Crystal	Symmetry	Method	Volume [Å³/atom]	measured
K3GaF4	R3m	r²SCAN+rVV10	18	-
KSrSb	P4/nmm, No. 129	r2SCAN	44	-
MgCl2 (magnesium chloride)	Cmce, No. 64	vdW-DF-cx	23	MgCl2 (P-3m1): volume = 22.68 Å³/atom (diffraction)
Sr2Pd4H	F-43m, No. 216	r2SCAN	18	-
Sr15Ni3N2	P-3m1, No. 164	r2SCAN	39	-
CsMnBr3 (cesium manganese bromide)	P6_3/mmc, No. 194	r²SCAN+U	34	volume = 32.76 Å³/atom (diffraction)
Ni(OH)2 (nickel(II) hydroxide)	P-3m1, No. 164	HSE06	8	volume = 7.80 Å³/atom (293 K, diffraction)
PbSeO4	P21/c	HSE06	15	volume = 14.95 Å³/atom (diffraction)
ThIrSb	F-43m, No. 216	r2SCAN	25	-
Hf2FeCoSb2	I-42d, No. 122	PBE	19	-
Pb2V3O9	P1, No. 1	r²SCAN+U	14	volume = 13.55 Å³/atom (293 K, diffraction)
TlSnF3	R3m	r²SCAN+rVV10	20	-